crystal, space group, system, experimental value, functional, remark, result
Cs2Au2I3Br3, Fmm2, -, -, DFT (PBE), -, density ρ 5.172 g/cm3; mean distance to the closest neighbouring atom 2.890 Å; lattice parameter a 11.71 Å; b lattice parameter 12.00 Å; c 11.70 Å
Mg5ZnO6, C2/m, "Al substituting for Mg (site 3 of 3), 1 in 10", -, DFT (PBEsol), -, ΔE_sub 2.15 eV
rhombohedral CaGeSi(11-20) surface, "R3m, #160", t_film = 7.8 Å, -, PET-OMat-S (machine-learned potential), -, surface energy γ 0.88 J m⁻²
L12 Ni3Fe(1 1 1) surface, "Pm-3m, #221", t_film = 6.1 Å, -, DFT (PBE), -, surface energy γ 2.01 J m⁻²
cubic ordered Cd0.25Hg0.75Se, "P-43m, #215", -, -, DFT (PBE), -, density ρ 6.991 g/cm3; mean distance to the closest neighbouring atom 2.700 Å; lattice parameter a 6.254 Å; average nearest-neighbor distance around Hg (CN = 4) 2.714 Å; average nearest-neighbor distance around Cd (CN = 4) 2.692 Å
orthorhombic Ta2O5(0 1 0) surface, "Cmmm, #65", t_film = 13.1 Å, -, DFT (PBE), -, mean distance to the closest neighbouring atom 1.944 Å; slab thickness between the outermost nuclei 11.10 Å; minimum atomic pair distance r_min 1.894 Å
VO2, -, "thin film exposing the (100) face, thickness ≈ 9 Å, S substituted for the outermost O", -, DFT (PBE), -, work function φ 5.90 eV
orthorhombic TiC2O6, "C222, #21", -, -, DFT (PBEsol), -, electron effective mass 1.97 mₑ
monoclinic In2Ga2AlP5(0 1 0) surface, "Cm, #8", t_film = 4.0 Å, -, DFT (PBEsol), -, electron affinity χ 3.76 eV
monoclinic Ru3IrO8, "C2/m, #12", "neutral Ru vacancy (site 2 of 2), 24 atoms/cell", -, DFT (PBE), -, electronic density of states near the Fermi level (within about 0.4 eV) 0.620 states/eV per atom
LuF3, P-3m1, "(11-20) surface, 7.7 Å film", -, WC, -, ionisation energy 8.34 eV
orthorhombic Fe2Co(0 1 0) surface, "Fmmm, #69", t_film = 7.9 Å, -, DFT (PBEsol), -, mean distance to the closest neighbouring atom 2.389 Å; slab thickness between the outermost nuclei 5.984 Å; minimum atomic pair distance r_min 2.339 Å
orthorhombic PtPdGe2(0 1 0) surface, "Pmn21, #31", t_film = 11.6 Å, -, DFT (PBE), -, work function φ 4.59 eV
NbSnPtSe4S2, -, two-dimensional crystal, -, PET-MAD-S 1.6 (machine-learned potential), -, ΔH_f -0.57 eV atom⁻¹
tetragonal ordered Cd0.5Zn0.5Te, "P-4m2, #115", -, -, RPBE, -, electron effective mass 0.07 mₑ
IrO2, P42/mnm, "(100) surface, 13.5 Å film", -, optB86b-vdW, -, work function φ 6.27 eV
triclinic GaAl7N6P2, "P1, #1", "neutral N vacancy (site 5 of 6), 32 atoms/cell", -, DFT (PBE), -, "avg. 1NN radial relaxation around the defect (+ outward, − inward) -0.057 Å; maximum change in position of a host atom 0.302 Å"
YScInN3, -, "(010) film, about 7 Å thick (on the ordered crystal's own axes)", -, DFT (PBE), -, calculated band gap E_g 1.19 eV
ZrSSe, C2/m, "P substituting for S, 1 in 12", -, PBE+D3(BJ), -, ΔE_sub 2.48 eV
Sc2Ta2GaAs, F222, "neutral As vacancy, 36-atom cell", -, r2SCAN+D3(BJ), -, electronic density of states near the Fermi level (within about 0.4 eV) 0.481 states/eV per atom
cubic Ni6MnSe8, "Fm-3m, #225", "neutral Se vacancy (6-fold site), 30 atoms/cell", -, DFT (PBEsol), doubtful, net spin magnetisation per cell 5.188 μB
SnS, Pnma, "(010) surface, 4.0 Å film", -, DFT (PBEsol), -, mean distance to the closest neighbouring atom 2.559 Å; slab thickness between the outermost nuclei 1.960 Å; minimum atomic pair distance r_min 2.559 Å
rocksalt LiCl, "Fm-3m, #225", -, volume 17.00 Å³/atom (diffraction), DFT (PBEsol), -, volume per atom 16.2 Å³ per atom
tetragonal Fe2PtNi3(1 1 0) surface, "P4/mmm, #123", t_film = 5.4 Å, -, WC, doubtful: it includes the strain energy of another functional's geometry, surface energy γ 2.76 J m⁻²
BaAl4, I4/mmm, "neutral Ba vacancy, 45-atom cell", -, DFT (PBEsol), -, electronic density of states near the Fermi level (within about 0.4 eV) 0.295 states/eV per atom
monoclinic WGeSi, "Cm, #8", "neutral W vacancy (next to 8 Ge and 2 Si), 36 atoms/cell", -, AM05, -, electronic density of states near the Fermi level (within about 0.4 eV) 0.189 states/eV per atom
MgI2O6, P3, "neutral I interstitial, 27-atom cell", -, PBE+D3(BJ), -, maximum change in position of a host atom 2.160 Å
Ga4P3As, P-4m2, "neutral P interstitial, 32-atom cell", -, DFT (PBE), -, maximum change in position of a host atom 0.650 Å
trigonal LaYScTl9, "P3m1, #156", -, -, WC, -, calculated band gap E_g 0.00 eV
orthorhombic InGaPSb, "P2221, #17", -, -, DFT (PBEsol), -, calculated occupied-unoccupied gap 0.045 eV
TaNbO5, Pmn21, "(100) surface, 7.7 Å film", -, DFT (PBEsol), -, surface energy γ 0.68 J m⁻²
HfSiC2, P63mc, "(10-10) surface, 5.8 Å film", -, DFT (PBE), -, ionisation energy 4.72 eV